First-principles data

[GFN1-xTB (tight binding)] rhombohedral BN, at 3 GPa (remark: without LO-TO splitting): top optical phonon = 1269 cm⁻¹ [observed: BN (rhombohedral, ABC stacking, R3m) at ambient pressure: highest zone-centre phonon 1366 cm⁻¹ (powder, Raman spectroscopy)]
[r2SCAN+D3(BJ)-ATM] rhombohedral KNbO3 (R3m) (remark: without LO-TO splitting): top optical phonon = 589 cm⁻¹ [observed: highest zone-centre phonon 600 cm⁻¹ (A1(TO) frequency)]
[r²SCAN] Ga4PNSb2 (Amm2) (remark: without LO-TO splitting): top optical phonon = 470 cm⁻¹
[GGA-PBEsol] Sr6Ag3AlSn2 intermetallic (C2), -1% uniaxial strain along [001] (remark: without LO-TO splitting): top optical phonon = 224 cm⁻¹